hybrid DFT (HSE06) predicts that orthorhombic Al3ScN4 (space group Amm2, No. 38) (at 20 GPa) has a calculated smallest direct gap of 4.544 eV.
DFT (r2SCAN) predicts that tetragonal CdMgTe2 (space group I-42d, No. 122) (remark: without LO-TO splitting) has a top optical phonon of 257 cm-1.
PET-OMat-S (machine-learned potential) predicts that monoclinic Cd2HgMgTe4 (space group Cm, No. 8) has a bulk modulus of 33 GPa.
DFT-PBEsol gives monoclinic Cu3LiO2 (space group P2, No. 3) a volume of 12.3 Å³/atom.
DFT-PBEsol predicts that cubic Al4NbLa (space group F-43m, No. 216) has a longitudinal speed of sound in a polycrystal of 5.519 km/s, a transverse speed of sound in a polycrystal of 2.834 km/s and an elastic Debye temperature of 355.6 K.
WC predicts that tetragonal Ti3Pt3Ge2Sn (space group I-4m2, No. 119) has an energy of formation of -0.87 eV/atom.
DFT (r2SCAN) predicts that Li2NaInCl6 (space group R3) (-1.6% biaxial strain in the (10-10) plane) has a volume of 21.7 Å³/atom.
TM predicts that rhombohedral MoMgBr6 (space group R-3, No. 148) has a density of states within about 0.2 eV of the Fermi level of 0.416 states/eV per atom, a spin polarisation near the Fermi level of 100 % and a largest spin moment on one atom of 1.753 μB.
DSH gives orthorhombic BiLiRb2 (space group Cmcm, No. 63) (+2% biaxial strain in the (001) plane, other dimensions held) a calculated smallest direct gap of 1.310 eV.
RPA@r²SCAN gives orthorhombic AlZn2Ag3 (space group Cmmm, No. 65) an energy of formation of -0.06 eV/atom.
AM05 gives MgCd3S3Se (space group P3m1) (-2.4% biaxial strain in the (0001) plane) an energy relative to the unstrained cell of 8.700 meV/atom and a mean in-plane stress, positive in tension of -2.273 GPa.
In experiments on RbCN (Fm-3m), the formation enthalpy is -117 kJ/mol (298.15 K). DFT-PBEsol gives RbCN (space group Pmmn) an energy of formation of -0.23 eV/atom.
optB88-vdW predicts that D022 niobium trialuminide has a density of states within about 0.2 eV of the Fermi level of 0.163 states/eV per atom and a mean Fermi velocity of 2.835 10⁵ m/s.
DFT-PBEsol predicts that tetragonal AlCu2Pt (space group I-4m2, No. 119) has a volume of 12.9 Å³/atom.
rVV10 predicts that monoclinic HfTeS4 (space group C2/m, No. 12) has a calculated band gap of 0.92 eV.
Experimentally, GaN (wurtzite, P63mc) has a band gap of 3.4 eV (at Γ). hybrid DFT (HSE06) predicts that tetragonal gallium nitride (space group P4_2/mnm, No. 136) has a calculated band gap of 3.19 eV.
DFT (r2SCAN) gives monoclinic Ga4N2PAs (space group Pm, No. 6) a density of states within about 0.2 eV of the Fermi level of 0.089 states/eV per atom.
DFT-PBEsol gives Mg2Zn6S5Se3 (space group P3m1) an energy of formation of -0.89 eV/atom.
DFT-PBEsol gives monoclinic AgYS2 (space group P2/m, No. 10) a lowest optical phonon at the zone centre (negative if imaginary) of 55.50 cm⁻¹, a mean electronic relative permittivity of 7.408 and a long-wavelength refractive index (mean over directions) of 2.722.
HSE12+SOC predicts that tetragonal IrBa2O4 (space group I4/mmm, No. 139) has a density of states within about 0.2 eV of the Fermi level of 0.161 states/eV per atom.
DFT-PBEsol gives tetragonal Cu2WTiGe4 (space group P4mm, No. 99) a lowest optical phonon at the zone centre (negative if imaginary) of 88.80 cm⁻¹.
DFT-PBEsol predicts that orthorhombic Mo2AsP (space group Pmn2_1, No. 31) has a phonon-limited resistivity at 300 K of 45.1 μΩ cm.
As measured, BN (hexagonal (layered), P63/mmc) has a smallest direct gap of 6.42 eV (film, 300 K, photocurrent excitation spectroscopy). evGW0@r²SCAN predicts that BN (space group Fmm2) (+3% shear strain between [100] and [010]) has a calculated smallest direct gap of 6.658 eV.
TM gives rhombohedral Zn2PtBa (space group R-3m, No. 166) a volume of 23.2 Å³/atom.
Experiment gives unstrained NbCo2 (Fd-3m) a volume of 12.95 Å³/atom (diffraction). DFT (r2SCAN) predicts that C15 NbCo2 (space group Fd-3m) (+1% biaxial strain in the (001) plane) has a volume of 12.5 Å³/atom.
HSE06+D3(BJ) predicts that alpha-platinum dioxide (space group P-3m1, No. 164) has a calculated smallest direct gap of 3.543 eV.
HSE12s gives MnSnAl (space group P42/mmc) (on the lattice of MnGaAl) a net moment of 1.21 μB/atom.
r²SCAN+rVV10 gives tetragonal Al5PtMg (space group P4/mmm, No. 123) a density of states within about 0.2 eV of the Fermi level of 0.311 states/eV per atom.
DFT (LDA) gives tetragonal W2MgCaO8 (space group I-4, No. 82) (remark: doubtful) a hole mass (harmonic mean over directions) of 1.868 m_e.
DFT (LDA) predicts that tetragonal SnGaMn (space group I4mm, No. 107) (+0.5% biaxial strain in the (001) plane) has a net moment of 0.00 μB/atom.
DFT (r2SCAN) predicts that tetragonal Al3Ga2Sb5 (space group I-4m2, No. 119) has a volume of 29.2 Å³/atom.
DFT (LDA) gives tetragonal CaSrBa2Te4 (space group I4/mmm, No. 139) (remark: doubtful: it includes the strain energy of another functional's geometry) an energy of formation of -1.70 eV/atom.